First-principles data

Crystal & Space group & Case & Functional & Remark & Result & expt. \\
\hline
ordered NiGe$_{0.625}$Si$_{0.375}$ & Pm, no. 6 & applied [100]–[010] shear of +3% & DFT-PBE & - & mean distance to the nearest neighbour 2.327 Å; shortest distance from Ge to its first shell of neighbours 2.345 Å; longest distance from Ge to its first shell of neighbours 2.854 Å & - \\
barium zirconium tin oxide Ba$_{2}$ZrSnO$_{6}$ & Fm$\bar{3}$m, no. 225 & - & DFT (LDA) & - & formation energy -3.16 eV/atom & - \\
barium titanium oxide BaTiO$_{3}$ & Amm2, no. 38 & under biaxial strain of -0.75% in the (010) plane & DFT-PBEsol & - & electron effective mass 0.66 m_e & unstrained BaTiO3 (P4mm): electron mass 6.5 m_e \\
hafnium tantalum niobium nitride HfTaNbN$_{3}$ & Imm2, no. 44 & at 8 GPa & DFT-PBEsol & - & volume 10.5 Å³/atom & - \\
zirconium nickel antimonide Zr$_{3}$Ni$_{3}$Sb$_{4}$ & I$\bar{4}$3d, no. 220 & at 5 GPa & DFT-PBEsol & - & lowest optical phonon at the zone centre (negative if imaginary) 93.77 cm⁻¹ & - \\
galaxite (MnAl$_{2}$O$_{4}$) & - & - & DFT-PBE & not the ground state & magnetic moment 0.71 μB/atom & - \\
ordered Mg$_{0.5}$Zn$_{0.5}$O & Pm, no. 6 & under biaxial strain of -1% in the (010) plane & GLLB-SC & - & calculated band gap 3.92 eV & Mg0.5Zn0.5O (alloy, P63mc): band gap 4.5 eV (film) \\
Cs$_{2}$CdSeSO$_{6}$ & R3m, no. 160 & - & DFT (LDA) & doubtful & hole mass (harmonic mean over directions) 6.174 m_e & - \\
Pd2Ni2SiGe3 & Pm & - & MACE-MPA-0 (machine-learned potential) & - & shear modulus (Hill average) 50.26 GPa; Young's modulus (Hill average) 133.2 GPa & - \\
YScIn2N4 & Cm & +2% biaxial strain in the (100) plane & GW (G0W0 from PBE) & - & calculated band gap 1.47 eV & - \\
intermetallic Li$_{3}$Cr$_{2}$Zn$_{3}$ & P4mm, no. 99 & - & DFT-PBE & - & magnetic moment 0.95 μB/atom & - \\
tin silicide Sn$_{5}$Si & P$\bar{3}$m1, no. 164 & - & GFN1-xTB (tight binding) & - & volume 31.9 Å³/atom & - \\
molybdenum tin sulfide MoSnS$_{4}$ & - & two-dimensional crystal & WC & - & density of states within about 0.2 eV of the Fermi level 0.390 states/eV per atom & - \\
cadmium chloride CdCl$_{2}$ & R$\bar{3}$m, no. 166 & uniaxially strained by +0.75% along [1$\bar{1}$00] & PBE+D3(BJ) & without LO-TO splitting & highest zone-center phonon 224 cm-1 & - \\
NbWSSe$_{3}$ & P3m1, no. 156 & - & DFT-r2SCAN & doubtful: it includes the strain energy of another functional's geometry & formation energy -0.83 eV/atom & - \\
AlB2-type WB$_{2}$ & - & - & DFT (LDA) & - & elastic constant C13 282.1 GPa; elastic constant C33 439.1 GPa; elastic constant C44 158.9 GPa & - \\